First-principles data

Calculations on SrCaMgP2 (strontium calcium magnesium phosphide) (space group Cmc21, orthorhombic) with r2SCAN+rVV10 yield a cell volume per atom of 24.6 A^3/atom.

Calculations on spinel CdCr2O4 (space group Fd-3m, cubic) with r2SCAN+U yield a cell volume per atom of 11.5 A^3/atom. In experiments on it, the volume is 11.34 Å³/atom (diffraction).

With r2SCAN+U, we obtain for NbV3O8 (niobium vanadium oxide) (space group Cmmm, orthorhombic) a cell volume per atom of 10.4 A^3/atom.

With r2SCANh, we obtain for Ag16Cu8NP7S32 (space group I-4, tetragonal) a cell volume per atom of 19.7 A^3/atom.

With r2SCAN meta-GGA, we obtain for Sr4IrO6 (space group R-3c) a cell volume per atom of 14.8 A^3/atom. Experimentally, it has a volume of 14.79 Å³/atom (diffraction).

With r2SCAN+rVV10, we obtain for Y5InTe4 (yttrium indium telluride) (space group Immm, orthorhombic) a cell volume per atom of 29.2 A^3/atom.

Calculations on MgAl2SiN4 (space group Pmn21) with r2SCAN meta-GGA yield a cell volume per atom of 10.5 A^3/atom.

With r2SCAN+U, we obtain for CoTa2O6 (cobalt tantalum oxide) (space group P42/mnm, tetragonal) a cell volume per atom of 11.5 A^3/atom. As measured, CoTa2O6 (P42/mnm) has a volume of 11.43 Å³/atom (diffraction).

With HSEsol, we obtain for Cs12Hg11SnSb12Se36 (space group Cm) a cell volume per atom of 32.1 A^3/atom.

With r2SCAN meta-GGA, we obtain for intermetallic Y2MgGa2 (space group P4/mbm, tetragonal) a cell volume per atom of 23.3 A^3/atom.

Calculations on orthorhombic BiCrO3 with r2SCAN meta-GGA yield a cell volume per atom of 11.6 A^3/atom. Experiment gives BiCrO3 (C2/c) a volume of 11.78 Å³/atom (7 K, diffraction).

With r2SCAN meta-GGA, we obtain for BiMn2O6 (bismuth manganese oxide) (space group P-31m, trigonal) a cell volume per atom of 11.1 A^3/atom.

With r2SCAN meta-GGA, we obtain for Ca2Rh3Ge5 (calcium rhodium germanide) (space group Ibam, orthorhombic) a cell volume per atom of 17.9 A^3/atom.

Calculations on Bi31NiO32Se16 (space group P4mm, tetragonal) with r2SCAN meta-GGA yield a cell volume per atom of 18.6 A^3/atom.

Calculations on Bi15Sc16TcO48 (bismuth scandium technetium oxide) (space group P1, triclinic) with r2SCAN meta-GGA yield a cell volume per atom of 13.7 A^3/atom.

With HSE06 hybrid DFT, we obtain for BaC2N2Se2 (space group C2/c, monoclinic) a cell volume per atom of 24.2 A^3/atom.